Simulation summary

Q: What does DFT (r2SCAN) give for SrAl2S4 (Fddd)?
A: The net spin moment is 0.0 μB/atom.

Task: estimate the r2SCAN+U result for orthorhombic LaFeO3 (Pnma).
Answer: formation energy from the elements -2.8 eV/atom
As measured, LaFeO3 (Pnma) has a formation enthalpy of -1351 kJ/mol (compiled experimental thermochemistry).

Task: estimate the DFT (r2SCAN) result for spinel CuCr2S4.
Answer: computed bandgap 0.0 eV
When it is measured, the band gap is 0 eV (spinel, metallic, no gap).

Q: What does r2SCAN+rVV10 give for ZnAu2(CN)4 (C2/c)?
A: The formation energy from the elements is 0.2 eV/atom.

Task: estimate the hybrid DFT (HSE06) result for Mg3BN3 (P63/mmc).
Answer: computed bandgap 2.5 eV

Q: What does a learned potential, Reuss's bound at 300 K, on a structure that the potential relaxed and DFT didn't give for zincblende ZnSe (F-43m)?
A: The bulk modulus in the Reuss approximation at room temperature computed with a machine-learned force field is 67.1 GPa.
Experiment gives it a bulk modulus of 62.4 GPa.

Task: estimate the DFT (r2SCAN) result for Ni5O4(AsO4)2 (P-1).
Answer: formation energy from the elements -1.2 eV/atom

Task: estimate the AMSET (on r2SCAN's bands) result for MgGeAs2 (I-42d).
Answer: electron mobility μn in the solar cell 2224.6 cm²/Vs and hole mobility (μh) of the cell's absorber 381.1 cm²/Vs

Task: estimate the r2SCAN+U+rVV10 result for ScVO3 (Pnma).
Answer: net spin moment 0.0 μB/atom

Q: What does r2SCAN+rVV10 give for Bi2InSe4I (C2/m)?
A: The net spin moment is 0.0 μB/atom.

Task: estimate the r2SCAN+U result for alpha-MnF4.
Answer: atomic volume 12 Å³/atom

Task: estimate the G₀W₀@r2SCAN, before the exciton result for K2Ca3Si3O10 (P-1).
Answer: computed Eg (G0W0, no excitonic correction) 7.14 eV

Q: What does DFT-PBEsol give for a TiGe(210) slab (Pnma)?
A: The work function φ is 4.4 eV.

Q: What does DFT (r2SCAN) give for a Tb2W2C3(31-1) slab (C2/m)?
A: The work function φ is 3.5 eV.

Q: What does r2SCAN+rVV10 give for the (100) surface of Rb2AsCl5 (P21/c)?
A: The ionization potential (IP) is 6.7 eV.

Q: What does DFT (r2SCAN) give for YCu3Ti4O12 (Im-3) (remark: the magnetic order is undecided)?
A: The maximum atomic magnetic moment μ_max is 0.49 μ_B, the volume magnetization μ0M is 0.11 T, the magnitude of the spin polarisation of the Fermi-level density of states is 100 % and the ferromagnetic stabilization energy relative to the lowest competing magnetic order is 2 meV per magnetic atom.

Task: estimate the diffusion Monte Carlo on cohesion (with LDA's fixed nodes) result for RbTe4 (Pbcm).
Answer: cohesive energy E_coh from diffusion quantum Monte Carlo 2.403 eV/atom

Q: What does DFT (r2SCAN) give for the (010) surface of ZnAlON (Pca21)?
A: The surface energy σ is 1.1 J/m2.

Q: What does a learned potential (on structures that it relaxed and DFT didn't) give for orthorhombic perovskite SrZrO3 (Pnma) (ion: O, by: vacancy, directions: 1)?
A: The O vacancy migration barrier along the lowest-energy path (machine-learning potential) is 0.72 eV.

Task: estimate the DFT (r2SCAN) result for a Sc3Cu2Ga(0001) slab (P-3m1).
Answer: surface energy σ 1.4 J/m2

Q: What does DFT (r2SCAN) give for Ruddlesden-Popper Sr2TiO4 (I4/mmm)?
A: The density is 5.01 g/cm³, the decomposition energy (negative if stable) is -11 meV per atom and the energy of cohesion is 6.14 eV/atom.
Measurements on Sr2TiO4 (I4/mmm) find a density of 4.7 g/cm³.

Q: What does DFT (r2SCAN) give for a 19H-SiC(10-11) slab (P3m1) (remark: may be polar)?
A: The surface energy σ is 3.6 J/m2.
Experimentally, SiC (hexagonal, P63mc) has a mean surface energy of 3 J/m².

Q: What does DFT (r2SCAN) give for half-Heusler ScPdBi?
A: The B0 is 97 GPa.

Q: What does revTPSS give for Tm5Co2Ag (I4/mcm) (remark: 4f moments left out)?
A: The net spin moment is 0.0 μB/atom.